DFT results

Within PBE, zircon-type lutetium vanadate (#141) is found to have a highest phonon at Γ with LO-TO splitting of 930 cm⁻¹.
Sr3Cr2O8 (#166) was studied in HSE06, where its magnetic moment equals 0.15 μB per atom. Measurements on Sr3Cr2O8 (monoclinic, orbitally ordered, C2/c) find a saturation moment per atom of 0.1515 μB (single crystal, in a saturating field, 1.5 K, pulsed high-field magnetisation).
CsYZnSe3 (#63) was studied in r²SCAN0, where its formation energy equals -1.77 eV per atom.
Within mTASK, Ba3Bi2TeO9 (#165) (at the r2SCAN geometry) is found to have a computed least direct gap of 3.35 eV.
Within HSE06 with spin-orbit coupling, bismuth oxyselenide (#139) (at the r2SCAN geometry) is found to have a computed band gap of 0.83 eV.
rubidium chlorate (#160) was studied in revTPSS, where its formation energy equals -0.67 eV per atom. In the lab, it shows a formation enthalpy of -402.9 kJ/mol, or -0.8352 eV/atom (298.15 K, National Bureau of Standards evaluation of thermochemical measurements).
tetragonal uranium disilicide was studied in OFR2, where its lattice constant a equals 3.934 Å and its lattice constant c equals 14.060 Å. Experiment gives USi2 (I41/amd) a = 3.98 Å (X-ray diffraction).
Within rev-vdW-DF2, BeAl2O4 (Pnma) is found to have a formation energy of -3.15 eV per atom. Experiment gives it a formation enthalpy of -2301 kJ/mol (298 K, Kubaschewski's thermochemical tables).
Within PBEsol, Reuss's bound, as under hydrostatic pressure, CaTiSiO5 (C2/c) is found to have a bulk modulus of 124 GPa. Experimentally, it has a bulk modulus of 131.4 GPa (titanite structure, A2/a, isothermal, high-pressure phase, fit to data above 3.6 GPa, K' fixed at 4, high-pressure X-ray diffraction).
karrooite (magnesium dititanate) (#63) (at the r2SCAN geometry) was studied in RPA, where its bulk modulus equals 183 GPa. As measured, it has a bulk modulus of 158 GPa (karrooite (pseudobrookite type), disordered cations, K' fixed at 4, high-pressure X-ray diffraction).
Within vdW-DF2, yttrium trichloride (#12) is found to have a volume of 31.9 Å³ per atom. As measured, YCl3 (C2/m) has a volume of 31.05 Å³/atom (diffraction).
Within CAM-B3LYP, magnesium monosulfide (#216) (at the r2SCAN geometry) is found to have a computed band gap of 7.42 eV.